rhombohedral CaAl2S4 (R-3m, #166) by rVV10 (remark: without LO-TO splitting) → highest optical phonon frequency at Γ 567 cm^-1
η-AuSn4 (Ccce, #68), uniaxially strained by -0.8% along [100] by r²SCAN → mean atomic volume 25 Å3/atom; vs experimental value: unstrained AuSn4 (Aea2): volume = 24.84 Å³/atom (diffraction)
monoclinic ordered Sc0.5In0.5WN3 (Pm, #6), -3% biaxial strain parallel to (100), zero out-of-plane strain by r²SCAN → lowest zone-centre optic mode frequency (negative when imaginary) 54.10 cm^-1
NaZrPO5 (C2/c) by SevenNet-l3i5 (machine-learned potential) → mean atomic volume 13 Å3/atom
IrGe (P63/mmc) by GGA-PBEsol → mean atomic volume 16 Å3/atom; vs experimental value: IrGe (Pnma): volume = 15.37 Å³/atom (diffraction)
orthorhombic HfTi2Ru3Al6 (Imm2, #44) by PBEsol0 → calculated lowest direct bandgap 1.371 eV
tetragonal MgS (P42/mnm, #136), at 4 GPa by r²SCAN → lattice parameter along the a axis 6.570 Å, lattice parameter c 4.071 Å, ρ_calc 2.131 g/cm^3, average nearest-neighbour interatomic distance 2.377 Å, shortest S–neighbor distance in the first coordination shell 2.377 Å, distance from sulfur to the furthest atom in its first coordination sphere 2.420 Å; vs experimental value: MgS (Fm-3m) at ambient pressure: density = 2.68 g/cm³ (pycnometry)
tetragonal SrMnGe (P4/nmm, #129) by TASK → calculated Eg 0.0 eV
CsAsSTe (R3m) by GAM → lowest zone-centre optic mode frequency (negative when imaginary) -100.7 cm^-1
orthorhombic Rb2LiBi (Cmcm, #63), +2% biaxial strain parallel to (001), zero out-of-plane strain by GGA-PBEsol → calculated lowest direct bandgap 0.444 eV
cubic YGaF6 (Fm-3m, #225), -1% equibiaxial strain in (001) by HSE → calculated lowest direct bandgap 9.111 eV
tetragonal BaCdGa2Al (I-4m2, #119) by HSE → lowest zone-centre optic mode frequency (negative when imaginary) 72.34 cm^-1
Al4AsP3 (Amm2) by r²SCAN → mean atomic volume 21 Å3/atom
tetragonal SrCa2Cu (P4mm, #99) by r2SCAN+SOC → E_f 0.0 eV per atom
Al4Pb (I4/m) by r²SCAN → ρ_calc 5.347 g/cm^3, average nearest-neighbour interatomic distance 2.843 Å, lattice parameter along the a axis 6.771 Å, lattice parameter c 4.269 Å, mean distance d_avg of the 12 nearest atoms from the Pb site 3.068 Å
trigonal HfNb3Ru2N6 (P3m1, #156) by PET-OMAD-S (machine-learned potential) → mean atomic volume 11 Å3/atom
L12 Fe3Ga (Pm-3m, #221) by HSE → total magnetic moment per atom 2.0 μB/atom
tetragonal MoNi2Cu (P4/mmm, #123) by GGA-PBEsol → incompressibility 223 GPa
trirutile-type MgBi2O6, -1% equibiaxial strain in (001) by r²SCAN → ΔE vs. the undeformed cell 1.811 meV per atom, average of the two in-plane principal stresses (tension taken as positive) -2.297 GPa
hexagonal ordered RbZnAs0.5Sb0.5 (P-6m2, #187) by WC → E_f -0.4 eV per atom
Ga2ZnGeO6 (R3) by GGA-PBEsol → directionally averaged hole effective mass (harmonic mean) 1.992 m₀, Voigt–Reuss–Hill shear modulus 80.98 GPa, E_VRH 214.7 GPa, single-crystal elastic constant C11 361.3 GPa, single-crystal elastic constant C12 174.1 GPa
CsCaCl3 (P4/mbm) by evGW0@r2SCAN → calculated Eg 8.4 eV
hexagonal CoNiP (P-62m, #189) by GGA-PBEsol → mean atomic volume 10 Å3/atom
BaAuGe3 (I4mm) by HSE → average DOS within approximately ±0.2 eV of the Fermi level 0.188 states/eV per atom